First-principles data

B₆P₅N [Cm], +1.5% shear strain between [100] and [010] / HSE06@PBE / calculated smallest direct gap 2.676 eV
CdSnO₃ [R32] / r2SCAN / volume 12.9 Å³ per atom
B2 HfRu [Pm3̄m] / r2SCAN / elastic constant C44 87.58 GPa / Poisson's ratio (Hill average) 0.280 / longitudinal speed of sound in a polycrystal 5.086 km/s / transverse speed of sound in a polycrystal 2.812 km/s / elastic Debye temperature 364.5 K
Cs₄Co₂O₅ [C2/c] / PBE+U / lattice constant a 7.388 Å / lattice constant b 18.21 Å / lattice constant c 7.898 Å / β of the conventional cell 107.2 °
NbW2MoSe8 [P3m1] / GFN1-xTB (tight binding) / volume 18.8 Å³ per atom
beta-NaFeO2-type MgSiN₂, -1.2% uniaxial strain along [010] / PBEsol / lowest optical phonon at the zone centre (negative if imaginary) 208.3 cm⁻¹
InGa₃P₄ [R3m], +3% biaxial strain in the (0001) plane, other dimensions held / PBEsol / mean electron mass 0.08 electron masses
Li₃TaNb₂O₉ [Cmmm] / PBEsol / energy of formation -2.57 eV per atom
rock-salt ZnO [Fm3̄m] / LDA / volume 9.4 Å³ per atom [measured: ZnO (P63mc): volume = 11.90 Å³/atom (293 K, diffraction)]
Hf2SSe2Te [P3m1], +2.25% shear strain between [11-20] and [0001] / PBE+D3(BJ) / calculated band gap 0.00 eV
Zn₂As₂O₇ [C2/m] / r2SCAN (remark: doubtful: it includes the strain energy of another functional's geometry) / energy of formation -1.48 eV per atom
Zr₃Mn₃Sn₂ [P6̄m2], on the lattice of Ti3Mn3Sn2 / PBEsol / density of states within about 0.2 eV of the Fermi level 1.082 states/eV per atom / spin polarisation near the Fermi level -6.51 % / largest spin moment on one atom 2.385 μB
Mn₃Fe₄Ni [C2/m] / PBEsol / calculated band gap 0.00 eV
γ-GeTe [Pnma], +2% biaxial strain in the (001) plane, other dimensions held / r2SCAN+rVV10 / calculated smallest direct gap 0.610 eV
MnAs₂O₆ [P3̄1m] / PBEsol / largest spin moment on one atom 4.537 μB
pyrite-type OsSe₂, -3.6% biaxial strain in the (001) plane / MACE-MPA-0 (machine-learned potential) / volume 17.0 Å³ per atom [measured: unstrained OsSe2 (Pa-3): volume = 17.52 Å³/atom (diffraction)]